First-principles data

Compound & Symmetry & Theory & Volume [Å³/atom] & lab value \\
\hline
La2CrRuO6 & P21/c & r²SCAN & 12.2 & - \\
Fe2V2O7 & P-1 & r²SCAN & 10.2 & - \\
LiMnH2 & R-3m & r²SCAN & 8.1 & - \\
Rb2PdI5 & C2/m & r2SCAN+rVV10 & 41.2 & - \\
NaBiNi2O6 & P312 & r2SCAN+rVV10 & 13.0 & - \\
RbCr3O8 & P-3m1 & r²SCAN & 15.9 & - \\
Ca2MnO2(OH)3 & P-1 & HSE & 11.5 & - \\
Sc2Ni2SnTe & R3m & GGA-PBE & 19.3 & - \\
Ni3TlSnS2 & R-3m & r²SCAN & 16.9 & - \\
MnThI6 & R3 & r2SCAN+rVV10 & 40.9 & - \\
Li9V15O32 & P-1 & r2SCAN+U & 10.1 & - \\
TeI2 & C2/m & r2SCAN+rVV10 & 39.7 & - \\
Th6Ni5Bi5Sb3 & R3m & r²SCAN & 28.9 & - \\
MnAlN2 & I-42d & r²SCAN & 10.9 & - \\
NaZn4Sb2As & R-3m & r²SCAN & 23.1 & - \\
BiInO3 & Pna21 & HSE06+D3 & 13.7 & volume = 13.99 Å³/atom (diffraction) \\